Simulation summary

Within PBE+D3, CdP4 in P21/c is found to have an atomic volume of 20.1 Å3/atom. Measurements on CdP4 (P21/c) find a volume of 20.67 Å³/atom (diffraction). BN in F-43m was studied in BEEF-vdW, where its unit cell dimension a equals 3.627 Å. In the lab, BN (F-43m) shows a = 3.615 Å (zincblende, 298 K). Within r2SCAN+rVV10, hcp Cd is found to have an elastic tensor component C33 of 47.5 GPa, an elastic tensor component C44 of 19.4 GPa and an elastic tensor component C66 of 42.8 GPa. Experiment gives Cd (P63/mmc) a C33 of 50.85 GPa (hcp, single crystal, 300 K, adiabatic), a C44 of 18.5 GPa (hexagonal, single crystal, 293 K, ultrasonic) and a C66 of 37.5 GPa (hexagonal, single crystal, 298 K). Within MACE-MPA-0 (a learned potential that was trained on PBE), at its own relaxed structure and not DFT's, HoPt3 in Pm-3m is found to have an atomic volume of 17.6 Å3/atom. Experimentally, it has a volume of 16.71 Å³/atom (diffraction). D022 NbAl3 in I4/mmm was studied in LAK, where its formation energy per atom equals -0.51 eV atom⁻¹. Within BLYP, PrRu4P12 in Im-3 is found to have a polycrystalline shear modulus G of 91.9 GPa, a polycrystalline elastic modulus E of 225 GPa, a Poisson coefficient ν in the isotropic approximation of 0.223, an elastic tensor component C11 of 252 GPa, an elastic tensor component C12 of 76.5 GPa and an elastic tensor component C13 of 76.5 GPa. Nowotny chimney-ladder Mn15Si26 was studied in r2SCAN+D3, where its atomic volume equals 11.5 Å3/atom. Experiment gives it a volume of 12.18 Å³/atom (diffraction). ferroelectric LiTaO3 in R3c (based on the r2SCAN crystal structure) was studied in HSE06 hybrid DFT, where its calculated minimum direct energy gap equals 5.45 eV. When LiTaO3 (R3c) is measured, the smallest direct gap is 4.9 eV (298 K). Within optB86b-vdW, CaMg2Bi2 in P-3m1 is found to have a formation energy per atom of -0.59 eV atom⁻¹. Within r2SCAN0, defect chalcopyrite HgGa2S4 is found to have an atomic volume of 22.6 Å3/atom. In experiments on it, the volume is 22.21 Å³/atom (diffraction). chalcopyrite ZnGeP2 in I-42d was studied in OFR2, where its formation energy per atom equals -0.25 eV atom⁻¹. As measured, it has a formation enthalpy of -96.7 kJ/mol, or -0.251 eV/atom. Sr4V2O4(Se2O5)(SeO3)4 in Fdd2 was studied in vdW-DF2, where its unit cell dimension a equals 12.446 Å, its length of lattice vector b equals 25.857 Å and its unit cell dimension c equals 13.173 Å. When it is measured, a = 12.158, b = 25.161, c = 12.859 Å (296 K, diffraction, on the paper's own axes). Within vdW-DF3-opt2, matlockite-type PbBrF is found to have a unit cell dimension a of 4.187 Å and a unit cell dimension c of 7.571 Å. In the lab, it shows a = 4.188, c = 7.605 Å (tetragonal). Within vdW-DF3-opt2, corundum-type V2O3 in R-3c is found to have a V spin moment of 0.83 Bohr magnetons. Experimentally, V2O3 (R-3c) has an ordered moment of 1.2 μB (for V). orthorhombic SiSe2 in Ibam was studied in RPBE (remark: it relaxed far from the starting structure), where its unit cell dimension a equals 7.404 Å, its length of lattice vector b equals 13.010 Å and its unit cell dimension c equals 5.978 Å. Experimentally, it has a = 5.76, b = 6.03, c = 9.76 Å (diffraction, on the paper's own axes). ThCr2Si2-type BaPd2As2 in I4/mmm was studied in r2SCAN meta-GGA, where its formation energy per atom equals -0.83 eV atom⁻¹. Within r2SCAN+rVV10, rock-salt YbS in Fm-3m (remark: the same as its TO mode, since it is a metal in this method) is found to have a long-wavelength LO phonon frequency ω_LO of 236 cm^-1. Experiment gives it a zone-centre LO phonon of 276 cm⁻¹ (77 K, IR). Within r2SCAN, corrected for spin-orbit coupling, AgBiP2S6 in P-1 (remark: it relaxed far from the starting structure) is found to have a calculated E_gap of 1.11 eV. Experiment gives it a band gap of 1.7 eV (powder, 295 K, diffuse reflectance). ZrSiS in P4/nmm was studied in revPBE, where its polycrystalline shear modulus G equals 83.8 GPa, its polycrystalline elastic modulus E equals 204 GPa, its Poisson coefficient ν in the isotropic approximation equals 0.216, its elastic tensor component C11 equals 247 GPa, its elastic tensor component C12 equals 67.4 GPa and its elastic tensor component C13 equals 73.9 GPa. Within BEEF-vdW, cubic Nb3Sn is found to have a longitudinal sound speed of 4.85 km/s, a shear sound velocity of 1.91 km/s and a Debye temperature T_D of 242 K. As measured, it has a Debye temperature of 228 K (A15, calorimetric, specific heat). Within rev-vdW-DF2, h-HoMnO3 is found to have an elastic tensor component C33 of 330 GPa, an elastic tensor component C44 of 93.6 GPa and an elastic tensor component C66 of 56.3 GPa. honeycomb Li2IrO3 was studied in HSE06 hybrid DFT (remark: the highest of several in any direction), where its long-wavelength LO phonon frequency ω_LO equals 679 cm^-1. Within r2SCAN+D4, tetragonal AgGaS2 is found to have a B_0 of 71 GPa. Experimentally, it has a bulk modulus of 60 GPa (give or take 8, by high-pressure x-ray diffraction). Within HSE06 hybrid DFT, cubic BaF2 in Fm-3m is found to have an optical permittivity ε_opt of 2.20. As measured, it has an electronic permittivity of 2.17 (fluorite, 298 K). tetragonal KCuF3 in I4/mcm was studied in revPBE, where its Cu spin moment equals 0.60 Bohr magnetons. Measurements on it find an ordered moment of 0.48 μB (polytype a, for Cu). Within BLYP, Dy3Ga5O12 garnet is found to have an optical permittivity ε_opt of 4.14. Cs2ZnGe3Se8 in P212121 was studied in vdW-DF-cx, where its unit cell dimension a equals 7.547 Å, its length of lattice vector b equals 12.317 Å and its unit cell dimension c equals 17.696 Å. When it is measured, a = 7.576, b = 12.619, c = 17.654 Å (293 K, diffraction, on the paper's own axes). Within PBE+D3, CoSb3 in Im-3 is found to have a B_0 of 94 GPa. In the lab, CoSb3 (Im-3) shows a bulk modulus of 82 GPa (skutterudite, 298 K, 95% dense). Within BLYP, Pb5(PO4)3Cl in P63/m is found to have an atomic volume of 16.6 Å3/atom. In the lab, it shows a volume of 15.09 Å³/atom (diffraction). terbium iron garnet (Tb3Fe5O12) was studied in r2SCAN+U, where its atomic volume equals 12.0 Å3/atom. When it is measured, the volume is 12.02 Å³/atom (diffraction). calcite-type FeBO3 in R-3c was studied in HSE06 hybrid DFT (remark: the highest of several in any direction), where its long-wavelength LO phonon frequency ω_LO equals 1394 cm^-1. AgCd2GaS4 in Pmn21 (based on the r2SCAN crystal structure) was studied in HSE06 hybrid DFT, where its calculated minimum direct energy gap equals 2.22 eV. Experiment gives it an optical gap of 2.15 eV (orthorhombic, 300 K).